Calculated properties

formula, space group, system, measured, functional, remark, result
tetragonal Pb3Sn2S4Se(100) surface, I4mm, 8.3 Å thick, -, HISS, doubtful: it includes the strain energy of another functional's geometry, E_surf 0.1 J/m²
tetragonal V2Mn3Al, P4/mmm, -, -, WC, doubtful: it includes the strain energy of another functional's geometry, formation energy from the elements -0.2 eV atom⁻¹
LaTeSe2O, P4/nmm, "(100) surface, 4.1 Å film", -, SevenNet-0 (machine-learned potential), -, E_surf 0.2 J/m²
BaH4O2Br2, C2/c, "(001) surface, 15.2 Å film", -, HSE12s, -, calculated band gap Eg 5.7 eV
CaMgSb, I4/mmm, -, -, PET-OMat-S (machine-learned potential), -, B0 42 GPa
rhombohedral GaS, R-3m, "Ta_Ga defect, 1 out of 14", "GaS (3-layer polytype, R-3m): band gap = 2.55 eV (film, room-temperature photoluminescence)", DSH, -, calculated maximum gap around the Fermi energy 1.933 eV; calculated ε(lowest unoccupied) − ε(highest occupied) 1.933 eV; total spin moment ms of the cell 2 Bohr magnetons; highest spin moment of any atom 1.258 Bohr magnetons
LaCu2BiO2Te2, P4mm, "neutral O vacancy, 32-atom cell", -, HSE06, -, calculated maximum gap around the Fermi energy 0.984 eV; calculated ε(lowest unoccupied) − ε(highest occupied) 0.984 eV
SrCuF4, I4/mcm, "Cl substituting for F, 1 in 16", -, r2SCAN, -, total spin moment ms of the cell 4 Bohr magnetons; highest spin moment of any atom 0.785 Bohr magnetons
Cu2In, Fd-3m, "neutral B interstitial, 24-atom cell, In-rich", -, PBEsol, -, E_form 2.5 eV
ordered InSe0.75S0.25, -, "Ga_In defect (site 1 of 4) in a sheet, 12.5% Ga-doped", -, HSEsol+SOC, -, ionization potential (IP) 6.5 eV
hexagonal La3NiIn3Ge2, P-62m, -, -, MACE-MPA-0 (machine-learned potential), -, elastic stiffness c44 46.09 GPa; isotropic Poisson ratio (VRH) 0.279; polycrystalline P-wave velocity 3.803 km s⁻¹; vt (polycrystal) 2.106 km s⁻¹; Debye temperature derived from elastic moduli 240.2 K
Ru3Ir2Co, P-3m1, "(10-10) surface, 4.6 Å film", -, PBEsol, -, E_surf 3.2 J/m²
tetragonal La2MnAu3Ge4, P-4m2, "neutral V_Ge defect (site 3 of 3), relative to the pure elements, supercell of 30 atoms", -, HSE06, doubtful: it includes the strain energy of another functional's geometry, E_form 1.6 eV
Al2MoO6, P42/mnm, "(100) surface, 4.5 Å film", -, PBEsol, -, E_surf 1.1 J/m²
Fe4CoSi, -, "(101)-oriented film, ca. 11 Å thick, in the ordered crystal's own setting, outermost Fe sites occupied by Os", -, r2SCAN, -, D(E) averaged from about 0.2 eV below to about 0.2 eV above EF 0.553 states/eV per atom; spin polarisation in the vicinity of the Fermi level -20.68 %; highest spin moment of any atom 2.994 Bohr magnetons
4H-SiC, -, "Rh_Si defect (site 2 of 2), 1 out of 16", -, PBE0, -, calculated ε(lowest unoccupied) − ε(highest occupied) 0.000 eV
SrTe, P63/mmc, "(10-10) surface, 11.9 Å film", bulk SrTe (Fm-3m): smallest direct gap = 3.6 eV (optical spectroscopy), GW (G0W0 from r2SCAN), -, calculated band gap Eg 3.6 eV
tetragonal La4YGa5, P4/mmm, -, -, LDA, doubtful: it includes the strain energy of another functional's geometry, formation energy from the elements -0.6 eV atom⁻¹
Cs4RuO4, I4/m, "(100) surface, 4.3 Å film", -, PBEsol, not the ground state, ionization potential (IP) 1.5 eV
Sn3Se4, R-3m, -, -, HSE06, -, calculated band gap Eg 0.0 eV
Ta2NbGa2, P4/mbm, -, -, r2SCAN, -, a 6.873 Å; c-axis lattice parameter 3.501 Å
PdPbF6, R-3m, "(11-20) surface, 3.7 Å film", -, HSE06, -, E_surf 0.1 J/m²
hexagonal Hf4GaC2Se, P-6m2, "neutral V_Hf defect (site 1 of 2), relative to the pure elements, supercell of 32 atoms", -, MACE-MPA-0 (machine-learned potential), -, E_form 3.6 eV
tetragonal K2AgCuF6, I4/mmm, "neutral V_K defect, relative to the pure elements, supercell of 30 atoms", -, r2SCAN+D3(BJ), -, E_form 5.2 eV